First-principles data

Within HSE06+D3, LiKO [P4/nmm, no. 129] is found to have a V/N of 11.9 Å³ per atom.

TcW4P5 [Cm, no. 8] was studied in DFT (PBEsol), where its V/N equals 14.1 Å³ per atom.

PtPd3Cs2Sb4 [P2, no. 3] was studied in r2SCAN+rVV10, where its D_calc equals 7.13 g/cc, its energy relative to the most stable decomposition products equals 4 meV/atom, its E_coh equals 3.77 eV atom⁻¹ and its DOS at E_F equals 0.29 per eV per atom.

D022 Ga3Hf(001) surface was studied in DFT (r2SCAN), where its γ_surf equals 1.60 J m⁻².

SrRaO2 [Fd-3m, no. 227] was studied in DFT (r2SCAN), where its D_calc equals 7.11 g/cc, its energy relative to the most stable decomposition products equals 50 meV/atom and its E_coh equals 4.94 eV atom⁻¹.

IrF3 [C2/m, no. 12] was studied in r2SCAN+rVV10, where its E_f equals -1.44 eV atom⁻¹. In experiments on Ir2F6 (R-3c), the formation enthalpy is -1013 kJ/mol (0 K).

Interstitial H in Ir6In2Sn3B2 [P-62m] was studied in DFT (LDA), where its H–host binding energy for a single guest atom equals 0.03 eV, its volume occupied by a single inserted H atom equals 4.2 Å³ and its Δμ_tot of the cell upon incorporation of a single H atom equals 0.00 Bohr magnetons.

Ge(100) with AsH3 adsorbed at a Ge–Ge surface dimer was studied in CCSD(T) embedded in MP2, where its binding energy of the molecularly adsorbed state equals 0.591 eV, its hydrogen transfer barrier equals 0.535 eV, its binding energy of the dissociatively adsorbed molecule equals 2.25 eV and its energy released on dissociation equals 1.66 eV.

Within DFT (r2SCAN), SrCa2N2 [P-3m1] is found to have a calculated electronic band gap of 2.13 eV.

RbSb4O6I(11-20) surface [P6/mmm, no. 191] was studied in r2SCAN+rVV10, where its semilocal ionisation potential IP = E_vac − E_V equals 5.14 eV and its electron affinity (semilocal DFT) equals 2.40 eV.

Zn2Ni3Sr [Cmmm, no. 65] was studied in DFT (r2SCAN), where its net magnetization equals 0.00 Bohr magnetons per atom.

Si: silicon with 1 B and 1 C added, in charge state +1, structure 4c7b35 was studied in PBEsol, where its net change in energy since the start equals -0.40 eV.

Ac3Ca(100) surface [Pm-3m, no. 221] was studied in DFT (PBE), where its γ_surf equals 0.64 J m⁻².

Within DFT (r2SCAN), Heusler SnZrNi2(111) surface (spin polarisation off) is found to have a γ_surf of 1.74 J m⁻².

wurtzite AlSb [P63mc, no. 186] was studied in r2SCAN+D4, where its D_calc equals 4.24 g/cc and its energy relative to the most stable decomposition products equals 8 meV/atom. In the lab, AlSb (F-43m) shows a density of 4.26 g/cm³ (300 K).

strained GaIn3Sb4 with ε = −1% was studied in HSE with spin-orbit coupling, exact exchange interpolated by composition, where its energy of the lowest X or L valley above the Γ valley equals 0.228 eV.

Within DFT (PBE), BaTc4Si2 [Cmmm] is found to have a net magnetization of 0.00 Bohr magnetons per atom.

ScBaNaGe2O7 [P-1, no. 2] was studied in DFT (r2SCAN), where its net magnetization equals 0.00 Bohr magnetons per atom.

Within DFT (r2SCAN), CuPt2Lu2 [P4/mbm, no. 127] is found to have a calculated electronic band gap of 0.00 eV.

the Al–GaP(110) interface was studied in DFT (PBEsol), where its interfacial work of separation equals 2.07 J m⁻² and its S parameter for Fermi-level pinning equals 0.083.

Within r2SCAN+rVV10, orthorhombic PdGe(011) surface is found to have an electron work function of 4.72 eV.

cubic perovskite FeSrO3 [Pm-3m, no. 221] was studied in r2SCAN+U, where its D_calc equals 5.57 g/cc, its energy relative to the most stable decomposition products equals -10 meV/atom and its DOS at E_F equals 0.11 per eV per atom. In the lab, it shows a density of 5.488 g/cm³ (perovskite, from unit-cell volume).

Al2CuCa [Cmcm, no. 63] was studied in DFT (r2SCAN), where its V/N equals 19.2 Å³ per atom.

The (0001) surface of KCu4Ge2 [R-3m] was studied in DFT (r2SCAN), where its electron work function equals 1.57 eV.